Computed values

| Formula | Space group | observed | Method | Remark | Result |
|---|---|---|---|---|---|
| NbY₂NaO₆ | R3, no. 146 | - | r2SCANh | - | calculated Eg (direct) 5.03 eV; crystallographic density Dx 4.88 g/cm³; formation energy with respect to competing phases 79 meV/atom |
| Ba(OH)2·H2O | Pmc21 | - | HSE06 | - | calculated Eg (direct) 6.21 eV |
| Li2RuH8 | Cm | - | r2SCAN+rVV10 | - | calculated Eg (direct) 4.15 eV |
| ZnGa2SiAs4 | I-42m | - | HSE06+D3 | - | calculated Eg (direct) 1.88 eV; crystallographic density Dx 5.16 g/cm³; formation energy with respect to competing phases 2 meV/atom |
| AuAgRb₂Br₆ | I4/mmm, no. 139 | - | HSE06 | - | calculated Eg (direct) 0.84 eV |
| Ca₇Se₆Cl₂ | P4/mmm, no. 123 | - | r2SCAN+rVV10 | - | calculated Eg (direct) 2.53 eV |
| CsTmS₂O₈ | P3̄m1, no. 164 | - | HSE06 | 4f levels left out | calculated Eg (direct) 7.55 eV |
| ThMgF₆ | R3̄, no. 148 | - | HSE06 | - | calculated Eg (direct) 9.62 eV |
| TlLuSe2 | P63/mmc | - | HSE06 | - | calculated Eg (direct) 2.74 eV |
| Sr2ScPaO6 | I4/m | - | r2SCAN | - | calculated Eg (direct) 3.92 eV |
| Ti₂FeNaO₆ | Amm2, no. 38 | - | r2SCAN | - | calculated Eg (direct) 1.98 eV |
| HfHgCu₂Te₄ | P3₁, no. 144 | - | HSEsol | - | calculated Eg (direct) 1.95 eV; calculated fundamental gap including spin–orbit effects 1.83 eV; crystallographic density Dx 7.32 g/cm³; formation energy with respect to competing phases 39 meV/atom |
| VLaO₄ | Cmcm, no. 63 | - | HSE06 | - | calculated Eg (direct) 4.74 eV |
| rhombohedral NbKO₃ | R3m, no. 160 | NbKO3 (distorted perovskite, Amm2): density = 4.62 g/cm³ | r2SCANh | - | calculated Eg (direct) 4.50 eV; crystallographic density Dx 4.63 g/cm³; formation energy with respect to competing phases -94 meV/atom |
| α-ZrI₂ | - | band gap = 0.1 eV (α (β-MoTe2 type), approximate, electrical) | HSE06 | - | calculated Eg (direct) 0.74 eV |
| galena (PbS) | Fm-3m | smallest direct gap = 0.41 eV (rocksalt, 300 K, direct) | HSE06 | - | calculated Eg (direct) 0.80 eV |
| LiTl2CoCl6 | Fm-3m | - | HSE06 | - | calculated Eg (direct) 2.37 eV |
| IrNaRb₂Br₆ | P3̄m1, no. 164 | - | HSE06 | - | calculated Eg (direct) 3.18 eV |
| TaLi₃O₄ | I4̄3m, no. 217 | TaLi3O4 (alloy, Fm-3m): smallest direct gap = 4.95 eV (diffuse reflectance) | HSE06 | - | calculated Eg (direct) 6.14 eV; crystallographic density Dx 5.94 g/cm³; formation energy with respect to competing phases -19 meV/atom |
| CuTeSeBr | P2₁/c, no. 14 | - | HSE06 | - | calculated Eg (direct) 1.46 eV; calculated fundamental gap including spin–orbit effects 1.19 eV |
| Al₄BiSe₅ | Amm2, no. 38 | - | HSE06 | - | calculated Eg (direct) 2.21 eV |
| YLa₃Te₆ | R3̄c, no. 167 | - | HSE06 | - | calculated Eg (direct) 1.51 eV |
| RuNiBa₃SbO₉ | P3̄m1, no. 164 | - | r2SCAN+U | - | calculated Eg (direct) 1.38 eV |
| VMn₇O₁₂ | C2/c, no. 15 | - | r2SCAN+U | - | calculated Eg (direct) 0.06 eV |